Calculated properties

Crystal & Space group & System & Method & Remark & Result & measured \\
\hline
triuranium silicide & No. 139 & - & HSE06 & - & formation energy -0.28 eV per atom & U3Si (I4/mcm): formation enthalpy = -100 kJ/mol (fluorine bomb calorimetry) \\
Al$_6$Cu$_3$Fe$_6$Mn & No. 5 & +0.5% biaxial strain in the (010) plane & PBEsol & - & lattice constant a 4.951 Å; lattice constant b 16.18 Å; lattice constant c 4.951 Å; density 6.618 g/cm³; mean distance to the nearest neighbour 2.418 Å; shortest distance from Cu to its first shell of neighbours 2.454 Å & - \\
HfPd6Sn & P4/mmm & - & PET-OMat-S (machine-learned potential) & without LO-TO splitting & highest zone-center phonon 191 cm⁻¹ & - \\
Ti5Al4 & P63/mcm & on the lattice of Zr5Al4 & HSEsol & - & computed band gap 0.00 eV & - \\
ordered Hf$_{0.8}$Ti$_{0.2}$SeTe & No. 156 & +1.5% uniaxial strain along [1-100], other dimensions held & r2SCAN+rVV10 & - & density of states within about 0.4 eV of the Fermi level 0.267 states/eV per atom; energy relative to the unstrained cell 1.416 meV/atom; uniaxial stress, positive in tension 1.292 GPa & - \\
Ag$_2$HfSSe$_2$ & No. 12 & - & MACE-MPA-0 (machine-learned potential) & - & bulk modulus 30 GPa & - \\
zinc sulphide & No. 186 & - & r2SCAN & - & volume 19.6 Å³ per atom & volume = 19.78 Å³/atom (16-layer polytype, diffraction) \\
chrome carbide & No. 127 & +1.5% biaxial strain in the (110) plane & r2SCAN & - & density of states within about 0.2 eV of the Fermi level 0.906 states/eV per atom; energy relative to the unstrained cell 6.459 meV/atom; mean in-plane stress, positive in tension 8.111 GPa & - \\